DFT results

WC gives a (110) slab of beta-HgS in #216 (12.5 Å thick) an ionization potential (IP) of 5.3 eV. When HgS (phase not stated) is measured, the ionisation energy is 5.9 eV (photoelectric threshold). PBE predicts that the (11-20) surface of ferroelectric LiNbO3 in R3c (10.1 Å film) has an ionization potential (IP) of 7.1 eV. HSE06 predicts that a (11-20) slab of SnSi3 in #156 (slab thickness 8.0 Å, H-passivated) has an ionization potential (IP) of 5.1 eV. PBE+D4 gives a (10-10) slab of wurtzite ZnO (5.7 Å thick) an ionization potential (IP) of 5.8 eV. As measured, it has an ionisation energy of 7.82 eV ((10-10) face). LDA predicts that a free-standing 2D crystal of Bi3SbTe6 in #8 (thickness of 2 layers) has an ionization potential (IP) of 4.9 eV. PBE+D3(BJ) gives a (11-20) thin film of AlBN2 (with a thickness of about 7 Å) an ionization potential (IP) of 5.0 eV. PBEsol gives a (001) slab of HfTiO4 in #12 (6.5 Å thick) an ionization potential (IP) of 6.7 eV. HSE06@PBE gives a (010) slab of HfZrO4 in #7 (5.0 Å thick) an ionization potential (IP) of 8.4 eV. r2SCAN predicts that the (001) surface of moganite (SiO2) in C2/c (3.4 Å film) has an ionization potential (IP) of 8.8 eV. In experiments on SiO2 (amorphous), the ionisation energy is 9.4 eV. revPBE gives the (11-20) surface of InVC2 in R3m (6.8 Å film) an ionization potential (IP) of 3.9 eV. PBEsol predicts that a (10-10) slab of Ge3Si in #186 (slab thickness 10.3 Å, H-passivated) has an ionization potential (IP) of 4.4 eV. r2SCAN predicts that the (010) surface of NbVO5 in Cm (7.4 Å film) has an ionization potential (IP) of 7.3 eV.